First-principles data

Task: estimate the PBE0 result for gold at the magnesium position (AuMg) in Mg6SiO8 (Fm-3m) (1 out of 12) (remark: doubtful: the run may have ended in a false, metastable or unconverged electronic or spin state).
Answer: calculated maximum bandgap in the neighbourhood of the Fermi energy 2.142 eV, calculated E_LUMO − E_HOMO 0.000 eV, net spin magnetisation per cell 0.000 μ_B and max. atomic spin moment ms 0.000 μ_B

Q: What does mBJ give for LaOH (F-43m)?
A: The calculated maximum bandgap in the neighbourhood of the Fermi energy is 4.662 eV and the calculated E_LUMO − E_HOMO is 4.662 eV.

Task: estimate the HSE06 result for carbon at the oxygen position (CO) (next to 4 Ca) in cubic pyrochlore calcium pyroniobate (1 out of 28) (remark: doubtful).
Answer: calculated maximum bandgap in the neighbourhood of the Fermi energy 0.930 eV
Experiment gives undoped Ca2Nb2O7 (phase not stated) a band gap of 4.3 eV (powder).

Task: estimate the r²SCAN0 result for In6NP4As (P3m1).
Answer: calculated maximum bandgap in the neighbourhood of the Fermi energy 0.772 eV and calculated E_LUMO − E_HOMO 0.772 eV

Q: What does HSE06 give for neutral antisite antimony on the gallium sublattice (SbGa) (site 4 of 6) in Ga6P4AsSb (Pm) (supercell of 24 atoms)?
A: The calculated maximum bandgap in the neighbourhood of the Fermi energy is 0.369 eV and the calculated E_LUMO − E_HOMO is 0.369 eV.

Q: What does HSE06+SOC give for YAG (Y3Al5O12) (Ia-3d)?
A: The calculated maximum bandgap in the neighbourhood of the Fermi energy is 6.306 eV and the calculated E_LUMO − E_HOMO is 6.306 eV.
As measured, it has an optical gap of 6.5 eV (295 K, absorption onset).

Task: estimate the SCAN result for copper at the aluminum position (CuAl) (site 2 of 2) in rhombohedral tetraaluminium tricarbide (1 out of 16) (remark: doubtful: the moment doesn't fit the electron count, so bands are partly filled on this k-mesh).
Answer: calculated maximum bandgap in the neighbourhood of the Fermi energy 2.037 eV and calculated E_LUMO − E_HOMO 0.000 eV
Experiment gives undoped Al4C3 (R-3m) a band gap of 2.3 eV (single crystal, optical absorption).

Task: estimate the r²SCAN result for Cr substituting for Al in delafossite AgAlO2 (R-3m) (1 in 16).
Answer: calculated maximum bandgap in the neighbourhood of the Fermi energy 1.490 eV and calculated E_LUMO − E_HOMO 1.490 eV
When undoped AgAlO2 (3-layer polytype, R-3m) is measured, the band gap is 3.2 eV (powder, diffuse reflectance).

Task: estimate the DD-r²SCANH result for MgCdZn4S6 (P3m1).
Answer: calculated maximum bandgap in the neighbourhood of the Fermi energy 3.438 eV and calculated E_LUMO − E_HOMO 3.438 eV

Task: estimate the r²SCAN+rVV10 result for phosphorus at the selenium position (PSe) (site 3 of 3) in ordered GaSe0.75S0.25 (Pmc2_1) (1 out of 12).
Answer: calculated maximum bandgap in the neighbourhood of the Fermi energy 1.093 eV and calculated E_LUMO − E_HOMO 0.000 eV

Q: What does HSE06 give for phosphorus at the oxygen position (PO) (site 2 of 4) in SrBi2O4 (C2/m) (1 out of 16) (remark: doubtful)?
A: The calculated maximum bandgap in the neighbourhood of the Fermi energy is 1.445 eV.

Task: estimate the r²SCAN+rVV10 result for iron at the manganese position (FeMn) in Na2MnTeO6 (R3) (1 out of 4).
Answer: calculated maximum bandgap in the neighbourhood of the Fermi energy 1.059 eV and calculated E_LUMO − E_HOMO 0.000 eV

Task: estimate the PBEsol result for Zn2In2O5 (R3m).
Answer: calculated maximum bandgap in the neighbourhood of the Fermi energy 0.782 eV and calculated E_LUMO − E_HOMO 0.782 eV
In the lab, Zn2In2O5 (phase not stated) shows a band gap of 2.9 eV (3.6e+20 carriers per cm³).

Task: estimate the HISS result for copper at the germanium position (CuGe) in magnesium orthogermanate (Mg2GeO4) (Fd-3m) (dopant: Cu, 12.5%).
Answer: calculated maximum bandgap in the neighbourhood of the Fermi energy 3.815 eV, calculated E_LUMO − E_HOMO 2.695 eV, net spin magnetisation per cell 3 μ_B and max. atomic spin moment ms 1.155 μ_B
In experiments on Mg2GeO4 (spinel, Fd-3m), the optical gap is 5.1 eV (film, spectroscopic ellipsometry).

Q: What does HSE06+D3(BJ) give for Mg substituting for Ca in Ca2Bi2Se5 (P-3m1) (1 in 8)?
A: The calculated maximum bandgap in the neighbourhood of the Fermi energy is 1.273 eV and the calculated E_LUMO − E_HOMO is 1.273 eV.

Q: What does HSE06 give for a neutral manganese vacancy (VMn) in MgAg2MnO4 (P2/m) (supercell of 32 atoms) (remark: doubtful)?
A: The calculated maximum bandgap in the neighbourhood of the Fermi energy is 1.170 eV, the calculated E_LUMO − E_HOMO is 0.000 eV, the net spin magnetisation per cell is 5 μ_B and the max. atomic spin moment ms is 3.015 μ_B.

Q: What does GW (G0W0 from r²SCAN) give for Na2HgBr4 (Cmmm)?
A: The calculated maximum bandgap in the neighbourhood of the Fermi energy is 3.659 eV and the calculated E_LUMO − E_HOMO is 3.659 eV.

Task: estimate the r²SCAN result for Se substituting for As (site 5 of 8) in InGa3Al4As8 (Cm) (1 in 24) (remark: doubtful).
Answer: calculated maximum bandgap in the neighbourhood of the Fermi energy 1.008 eV

Task: estimate the HSE06 result for aluminum at the gallium position (AlGa) in chalcopyrite copper gallium ditelluride (1 out of 10).
Answer: calculated maximum bandgap in the neighbourhood of the Fermi energy 1.448 eV and calculated E_LUMO − E_HOMO 1.448 eV
As measured, undoped CuGaTe2 (chalcopyrite, I-42d) has a band gap of 1.2 eV (300 K).

Q: What does PBEsol give for copper at the manganese position (CuMn) in CsLiMnTe2 (I-4m2) (1 out of 5) (remark: not the ground state)?
A: The calculated maximum bandgap in the neighbourhood of the Fermi energy is 0.482 eV and the calculated E_LUMO − E_HOMO is 0.000 eV.

Q: What does HSE06 give for a neutral gallium self-interstitial (Ga_{i}) in ordered In0.25Ga0.75P0.75Sb0.25 (Pmm2) (supercell of 32 atoms)?
A: The calculated maximum bandgap in the neighbourhood of the Fermi energy is 0.620 eV and the calculated E_LUMO − E_HOMO is 0.000 eV.

Q: What does PBEsol+U give for zinc-blende ZnS (F-43m)?
A: The calculated maximum bandgap in the neighbourhood of the Fermi energy is 2.491 eV and the calculated E_LUMO − E_HOMO is 2.491 eV.
As measured, it has a band gap of 3.8 eV (zincblende, direct).

Q: What does HSE06 give for lead at the indium position (PbIn) (next to 1 As and 3 P) in In2GaP2As (Cm) (1 out of 12)?
A: The calculated maximum bandgap in the neighbourhood of the Fermi energy is 0.504 eV and the calculated E_LUMO − E_HOMO is 0.000 eV.

Task: estimate the HISS result for arsenic at the tellurium position (AsTe) in Cs2PdSeTe (Cm) (1 out of 7).
Answer: calculated maximum bandgap in the neighbourhood of the Fermi energy 1.077 eV, calculated E_LUMO − E_HOMO 1.077 eV, net spin magnetisation per cell 1 μ_B and max. atomic spin moment ms 0.393 μ_B